Simulation summary

Experimentally, the (110) surface of NiAl (Pm-3m) has a work function of 4.81 eV (CsCl structure (B2), (110) face, photoemission low-energy cutoff). r2SCAN+rVV10//rev-vdW-DF2 gives the (110) surface of NiAl (Pm-3m) (remark: not checked against measurements) a work function of 4.88 eV.